Within DFT-PBE, LiCuSn2(11-20) surface (P-3m1, no. 164) (6.4 Å slab) is found to have a surface energy of 0.66 J/m^2. Within WC, a Si-for-As substitution in thortveitite-type magnesium pyroarsenate (1/6 substitution) is found to have a calculated largest energy gap near the Fermi level of 2.880 eV and a calculated energy gap between occupied and unoccupied states of 0.245 eV. A N-for-O substitution (site 6 of 9) in rhombohedral tricalcium silicate (1/15 substitution) was studied in DFT-r2SCAN, where its substitution energy equals 5.77 eV. Neutral H at an interstitial site in nickel monoboride (NiB) (Cmcm, no. 63) (24 atoms/cell) was studied in DFT-PBE, where its near-Fermi-level density of states (DOS, window half-width ≈ 0.4 eV) equals 0.338 states/eV per atom. A neutral Ni-site vacancy in dinickel silicide (Ni2Si) (Fm-3m, no. 225) (supercell of 24 atoms, under nickel-rich conditions) was studied in RPBE (remark: doubtful: it includes the strain energy of another functional's geometry), where its defect formation energy equals 1.43 eV. Within DFT-PBEsol, ScGa3O6 (R-3) is found to have a crystal density of 5.432 g cm⁻³, an average nearest-neighbor distance of 1.935 Å, a unit cell dimension a of 5.144 Å, a c lattice constant of 14.01 Å, an average distance from Ga to its 3 nearest neighbors of 1.937 Å and an average distance from Sc to its 3 nearest neighbors of 2.098 Å. In experiments on Mg0.5Zn0.5O (alloy), the band gap is 4.5 eV (film). Within WC, Ga substituting for Zn in MgZnO2 (Pmc21) (12.5% Ga) is found to have a calculated largest energy gap near the Fermi level of 1.866 eV and a calculated energy gap between occupied and unoccupied states of 0.000 eV. Ga5P2As3(11-20) surface (R3m, no. 160) (5.9 Å slab) was studied in DFT-PBEsol, where its average nearest-neighbor distance equals 2.390 Å, its geometric slab thickness excluding atomic radii equals 4.522 Å and its closest atom–atom distance equals 2.319 Å. Within DFT-PBE, a B-for-C substitution (site 1 of 3) in Hf4ZrC5 (R-3m, no. 166) (with 20% boron) is found to have a near-Fermi-level density of states (DOS, window half-width ≈ 0.4 eV) of 0.178 states/eV per atom. Ga2AlAs2Sb(010) surface (Imm2, no. 44) (10.3 Å slab) was studied in LAK, where its IP equals 4.95 eV. A nanosheet of Al2SeS (P6_3mc, no. 186) (thickness of 2 layers) was studied in PBE+D3(BJ), where its average nearest-neighbor distance equals 2.383 Å, its thickness excluding van der Waals radii equals 12.84 Å and its average spacing between adjacent layers equals 8.027 Å. Within PBE+D3(BJ), As substituting for S (next to 3 Zr) in HfZrS2Se2 (P3m1) (1 in 8) is found to have a calculated energy gap between occupied and unoccupied states of 0.000 eV. Within DFT (LDA), Pt2Si3(0001) surface (P6_3/mmc, no. 194) (12.1 Å slab) (remark: doubtful: it includes the strain energy of another functional's geometry) is found to have a surface energy of 1.37 J/m^2. In the lab, WS2 (P63/mmc) shows a volume of 17.68 Å³/atom (diffraction). Within r2SCAN+D3(BJ), tungstenite (tungsten disulfide) (P6_3/mmc, no. 194) is found to have a volume of 18.0 Å³ per atom. A nanosheet of PbSnI4 (P2/m, no. 10) (layer number N = 1) was studied in PBE+D3(BJ), where its cleavage energy Ecl equals 0.20 J/m^2. InGaAlP3(11-20) surface (P3m1, no. 156) (4.0 Å slab) was studied in DFT-PBE, where its IP equals 5.71 eV. InGa2P2Sb(11-20) surface (P3m1, no. 156) (4.1 Å slab) was studied in revPBE, where its electron affinity equals 3.41 eV. Within DFT (LDA), the (010) surface of LuTaO4 (Pc) (5.0 Å film) is found to have a surface energy of 0.98 J/m^2. Within DFT-PBE, the (11-20) surface of LiAlPI (R3m) (4.2 Å film) (remark: doubtful: the cells may differ in a second way, such as a distortion that only some of them made, so their differences needn't come from the stated change) is found to have an electron affinity of 2.75 eV. Within DFT-r2SCAN, Ga4AlAs5(010) surface (Cm, no. 8) (8.0 Å slab) (remark: doubtful: it includes the strain energy of another functional's geometry) is found to have a surface energy of 0.74 J/m^2. Within DFT-r2SCAN, In6P4SbAs (C222, no. 21) is found to have a formation energy of -0.33 eV/atom. A Br-for-Se substitution (6-fold site) in a sheet of Sb4SSe2Te3 (1/4 substitution) was studied in DFT-HSE06, where its calculated energy gap between occupied and unoccupied states equals 0.000 eV. Within DFT-PBEsol, CdRh2O4 (Fd-3m, no. 227) is found to have a double refraction (ne − no) of 0.000. MgZn4O5 (R-3m, no. 166) was studied in DFT-r2SCAN, where its unit cell dimension a equals 3.015 Å and its c lattice constant equals 36.88 Å.